DFT results

| formula | space group | system | experiment | theory | remark | result |
|---|---|---|---|---|---|---|
| Ca₂ZrTiO₆ | P4/mmm | - | - | MS2 | - | mean electron effective mass 0.63 m_e |
| MnS | R3̄m | under biaxial strain of -0.75% in the (0001) plane | - | PBE | - | strain normal to the (0001) plane 0.631 % |
| Sr₂HfTiO₆ | P4/m | - | - | MACE-MPA-0 (machine-learned potential) | - | volume 13 Å³/atom |
| In₂NP | P6̄m2 | - | - | LDA | - | volume 20 Å³/atom |
| RbLaS₂ | R3̄m | under biaxial strain of -2.4% in the (101̄0) plane | - | PBEsol | - | lowest optical phonon at the zone centre (negative if imaginary) 75.47 cm⁻¹; mean electronic relative permittivity 4.924; long-wavelength refractive index (mean over directions) 2.219 |
| Ca₃Cu₂FeO₆ | P4/mmm | under biaxial strain of +1.5% in the (001) plane | - | PET-OMat-S (machine-learned potential) | - | volume 13 Å³/atom |
| Ca₂ZnMoO₆ | I4/m | - | - | PBEsol | - | volume 12 Å³/atom |
| Ga8P3As5 | P2 | -2.25% uniaxial strain along [100], other dimensions held | - | PBEsol | doubtful | mean electron effective mass 0.07 m_e |
| Ti2CGe MAX phase | P63/mmc | -2.25% uniaxial strain along [0001], other dimensions held | - | PBE | doubtful: it includes the strain energy of another functional's geometry | energy relative to the unstrained cell 16.85 meV/atom |
| thortveitite-type Mg₂As₂O₇ | - | - | - | WC | - | calculated band gap 3.5 eV |
| LiHgPO4 | Pnma | - | - | PBEsol | - | hole mass (harmonic mean over directions) 1.756 m_e |
| HfSnS₂Se₂ | - | freestanding sheet, uniaxial ΔL/L0 = -1% along the in-plane direction orthogonal to a shortest lattice vector | - | RPBE | - | calculated band gap 0.0 eV |
| PtSSe | - | freestanding sheet, both in-plane lattice constants changed by +4.8% | - | LDA | doubtful | electron affinity 5.0 eV |
| 2H delafossite AgCoO₂ | - | under biaxial strain of +2.25% in the (0001) plane | - | PBE+U | - | calculated band gap 1.3 eV |
| Al₄P₃As | Cm | under uniaxial strain of -2.4% in the [010] direction | - | HSE06@PBE | - | calculated band gap 1.9 eV |
| Cs2LiInBr6 | P4/mmm | - | - | PBEsol | - | volume 33 Å³/atom |
| Au₂In | P6₃/mmc | - | - | LDA | - | density of states within about 0.2 eV of the Fermi level 0.297 states/eV per atom |
| NbSn₂ | Fddd | under uniaxial strain of +2.4% in the [001] direction | unstrained NbSn2 (Fddd): volume = 22.19 Å³/atom (diffraction) | PET-MAD-S 1.6 (machine-learned potential) | - | volume 23 Å³/atom |
| SbB₃N₄ | Pmm2 | - | - | r2SCAN+D3(BJ) | - | density of states within about 0.2 eV of the Fermi level 0.207 states/eV per atom |
| Ti₂Ta₂Ni₂B | I4̄m2 | - | - | PBE | - | net magnetic moment 0.0 μB/atom |
| TaMo₄ | Fmmm | - | - | WC | - | calculated band gap 0.0 eV |
| CsLiCu₂I₆ | I4̄m2 | at 1.5 GPa | - | PET-OMat-S (machine-learned potential) | - | volume 34 Å³/atom |
| InBN₂ | I4̄2d | - | - | PBE | - | calculated band gap 1.8 eV |
| KLaSiS₄ | P2₁/m | under biaxial strain of +1.2% in the (001) plane | - | vdW-DF-C09 | - | energy relative to the unstrained cell 1.585 meV/atom; mean in-plane stress, positive in tension 0.847 GPa |